Calculated properties

| formula | space group | case | measured | theory | remark | result |
|---|---|---|---|---|---|---|
| X2-Y2SiO5 | C2/c | - | optical gap = 6.69 eV (8 K) | HSE06 | - | computed bandgap energy 6.51 eV |
| CaHgO2 | R-3m | - | - | r2SCAN | - | mass density 6.56 g/cm3; atomization energy per atom 3.98 eV atom⁻¹ |
| (100) B20 nickel monosilicide surface | P213, No. 198 | spin-paired calculation | - | PBEsol | - | specific surface energy 1.04 J/m² |
| hexagonal Co6Ge6Ti | P6/mmm, No. 191 | - | - | r2SCAN | - | mass density 8.50 g/cm3; energy above the convex hull of competing phases 76 meV per atom; atomization energy per atom 4.48 eV atom⁻¹; density of states at the Fermi energy 0.40 per eV per atom |
| orthorhombic Cd7Cu16NiS32Sn8 | Fmm2, No. 42 | - | - | r2SCANh | the magnetic order is undecided | magnetic moment 0.03 Bohr magnetons per atom |
| cinnabar (mercury sulfide) | - | interstitial potassium (K_i) | - | the study of a defect (r2SCAN+rVV10, against HSE06's band edges, with one trapped carrier's self-interaction removed) | - | ΔHf of the defect at EF = E_VBM + Eg/2 in its most favorable growth limit 1.58 eV; formation energy of the interstitial with the Fermi level at midgap, referenced to the pure element -0.60 eV |
| hexagonal cesium magnesium chloride | P63/mmc, No. 194 | - | band gap = 8.5 eV | HSE06 | - | computed Eg^dir 6.80 eV |
| VCoOs | P63/mmc | - | - | r2SCAN | - | volume 12.3 A^3/atom |